Simulation summary

Crystal; Space group; Case; Method; Remark; Result; observed
Cd5STe4; I-4; -; GGA-PBEsol; without LO-TO splitting; highest zone-center phonon frequency 256 cm⁻¹; -
Hg2STe; R3m, #160; -; GGA-PBEsol; -; lowest optical phonon at the zone centre (negative if imaginary) 18.77 cm⁻¹; -
CuKO; I4/mmm, #139; -1.5% (001) biaxial strain; r²SCAN; -; volume 19.1 Å³ per atom; unstrained CuKO (I4/mmm): volume 19.82 Å³/atom (diffraction)
Mo5Ta; Cmmm, #65; -; PET-OMat-S (machine-learned potential); -; volume 16.1 Å³ per atom; -
TiHfOS; P63mc, #186; -; GGA-PBEsol; without LO-TO splitting; highest zone-center phonon frequency 414 cm⁻¹; -
Ba4SiGeS4Se4; Pm, #6; uniaxial strain ε = -1.5% along [010]; GGA-PBEsol; without LO-TO splitting; highest zone-center phonon frequency 516 cm⁻¹; -
GaAu2Mn; Fm-3m, #225; in the unit cell of MnCu2Ga; r²SCAN; -; "mean distance to the nearest neighbour 2.562 Å; mean distance from the Au site to its 8 nearest neighbours 2.562 Å"; -
LuNbSi; P4/nmm; -; GGA-PBEsol; without LO-TO splitting; highest zone-center phonon frequency 325 cm⁻¹; -
CoNb2; I4/mcm, #140; -; HSE; -; volume 15.2 Å³ per atom; -
Ni2SrSb2; P-3m1, #164; -; GGA-PBEsol; -; volume 22.8 Å³ per atom; -
Sn4PbSe5; I4/m; at 8 GPa; r²SCAN; -; lowest optical phonon at the zone centre (negative if imaginary) 44.25 cm⁻¹; -
Ni4PdPt; F-43m, #216; -; HISS; -; lowest optical phonon at the zone centre (negative if imaginary) 43.42 cm⁻¹; -
BeSrSbH; P3m1, #156; -; LAK; -; volume 19.8 Å³ per atom; -
Ba2V3O9; P21; +2.25% uniaxial strain along [001]; r²SCAN; -; largest spin moment on one atom 0.770 μB; -
WTlLu5O12; P1, #1; -; HSE; -; calculated band gap 4.05 eV; -
CaNiRuSi2; I-4m2; -; MACE-MPA-0 (machine-learned potential); without LO-TO splitting; highest zone-center phonon frequency 326 cm⁻¹; -